Computed values

When Pt4Cu5Al3 [P3m1, No. 156] is calculated with EAM (force field) (remark: without LO-TO splitting), the ω_max(Γ) is 298 1/cm.

We ran PBEsol on Nb3Co4Ge4 [Immm, No. 71] and found that its enthalpy of formation is -0.43 eV/atom.

We ran AM05 on CsNaLiNiO2 [I-4m2, No. 119] and found that its magnetic moment is 0.17 μ_B/atom.

When paramontroseite vanadium(IV) oxide (+2% strain applied along the [001] axis) is calculated with BEEF-vdW, the magnetic moment is 0.33 μ_B/atom.

When Na3TeF [Pm-3m, No. 221] ((001) biaxial strain, ε = +1%) is calculated with HSE06, the electron effective mass m* is 0.25 m_e.

We ran HSE06 on NbCuAl [Imma] and found that its bulk modulus B0 is 164 GPa.

We ran BEEF-vdW on MnFePtCo [Imm2, No. 44] and found that its calculated bandgap is 0.00 eV.

We ran r²SCAN+D3(BJ) on C22H12Se4 [P-1, No. 2] (using the C22H12S4 cell parameters) and found that its average nearest-neighbor distance is 1.246 angstrom and its average nearest-neighbor distance at the 2-coordinate Se site is 1.888 angstrom.

When Rh5Ag [Cmmm] is calculated with r²SCAN+rVV10, the calculated bandgap is 0.00 eV.

We ran PBEsol on Ba2PtNiO6 [R-3m, No. 166] (using the Sr2PtNiO6 cell parameters) and found that its DOS near EF (about ±0.2 eV) is 0.824 states/eV per atom, its spin polarization near EF is -27.81 % and its highest spin magnetic moment among all atomic sites is 0.828 μB.

We ran r2SCAN on Ba3SrNb2O9 [P63/mmc, No. 194] and found that its a is 6.022 angstrom, its lattice constant c is 15.90 angstrom, its calculated density is 5.518 g/cm³, its average nearest-neighbor distance is 2.158 angstrom, its minimum first-shell distance around Nb is 1.876 angstrom and its maximum distance from Nb to its first-shell neighbors is 1.876 angstrom. In experiments on Ba3SrNb2O9 (P63/mmc), a = 6.064, c = 15.38 Å (diffraction).

When Mn5Fe [Amm2, No. 38] is calculated with PBEsol, the volume per atom is 10.2 Å³ per atom.

When InGa2BP4 [Pm] is calculated with PET-OMAD-S (machine-learned potential), the energy per atom referenced to the Amm2 atomic arrangement is -22.83 meV atom⁻¹.

We ran PET-OMat-S (machine-learned potential) on Nb4Mo2Si3Ge [Imma, No. 74] and found that its enthalpy of formation is -0.48 eV/atom.

We ran PBEsol on Si7C [Pm, No. 6] ((100) biaxial strain, ε = +2%) and found that its volume per atom is 17.8 Å³ per atom.

When FeCo4Ni3 [Pmm2, No. 25] is calculated with SevenNet-0 (machine-learned potential), the volume per atom is 10.8 Å³ per atom.

When Na2InH5 [P4/mmm, No. 123] is calculated with AM05, the enthalpy of formation is 0.13 eV/atom.

When MnAu2Sn [Fm-3m, No. 225] (under uniaxial strain of +1.5% in the [111] direction, other dimensions fixed) is calculated with MS1, the DOS near EF (about ±0.2 eV) is 0.257 states/eV per atom, the average electron speed at the Fermi level is 9.551 10⁵ m/s, the spin polarization near EF is -34.73 % and the highest spin magnetic moment among all atomic sites is 4.181 μB.

When Ta2Nb4As3P3 [Cm, No. 8] is calculated with r2SCAN, the DOS near EF (about ±0.4 eV) is 0.224 states/eV per atom.

When MnFe2PdPt2 [P4mm] is calculated with MACE-MPA-0 (machine-learned potential) (remark: not the ground state), the enthalpy of formation is -0.20 eV/atom.

We ran PET-OMat-S (machine-learned potential) on silver tantalate (AgTaO3) [Pm-3m, No. 221] and found that its bulk modulus B0 is 202 GPa.

When Ni5Al [P4/mmm, No. 123] is calculated with PBEsol, the magnetic moment is 0.26 μ_B/atom.

When GaB4N3P2 [R3m] is calculated with revTPSS (remark: doubtful: it includes the strain energy of another functional's geometry), the enthalpy of formation is -0.28 eV/atom.

We ran MACE-MPA-0+D3(BJ) (machine-learned potential) on Hf4ZrTiS2Se10 [P1] (+3% biaxial strain in the (001) plane) and found that its total energy per atom referenced to zero strain is 10.50 meV atom⁻¹ and its ⟨σ∥⟩ (tension positive) is 2.192 GPa.

When RbNaAuBr4 [Pmmm, No. 47] is calculated with PBEsol, the volume per atom is 32.2 Å³ per atom.

We ran PBEsol on Pd2CoIn [P4/mmm] and found that its volume per atom is 14.8 Å³ per atom.

We ran optB86b-vdW+U on Mn2HfTeO8 [Cmmm, No. 65] (alternating spin-up and spin-down (001) planes) and found that its magnetic moment is 0.00 μ_B/atom.

When TiPtIn [P63/mmc, No. 194] is calculated with r2SCAN, the DOS near EF (about ±0.2 eV) is 0.631 states/eV per atom.

When BaMgZn2 [R3m] (+1% uniaxial strain along [0001]) is calculated with r2SCAN, the a is 4.495 angstrom, the lattice constant c is 18.97 angstrom, the calculated density is 4.387 g/cm³, the average nearest-neighbor distance is 2.877 angstrom, the minimum first-shell distance around Zn is 2.596 angstrom and the maximum distance from Zn to its first-shell neighbors is 2.793 angstrom.

When TiPdS2 [P-6m2, No. 187] is calculated with MACE-MPA-0 (machine-learned potential) (remark: without LO-TO splitting), the ω_max(Γ) is 366 1/cm.

When Al6NP4As [P3m1, No. 156] is calculated with r2SCAN, the onset of the high-absorption region (α ≥ 10/μm) is 3.761 eV, the optical reflectivity at a wavelength of 589 nm is 24.83 %, the index of refraction n for 589 nm light is 2.983, the k (589 nm) is 0.090, the index of refraction n for 193 nm light is 1.889 and the k (193 nm) is 2.738.

When AuCu2GaS4 [I-42m, No. 121] ((001) biaxial strain, ε = -1%) is calculated with PET-OMat-S (machine-learned potential), the total energy per atom referenced to zero strain is 0.617 meV atom⁻¹ and the ⟨σ∥⟩ (tension positive) is -0.488 GPa.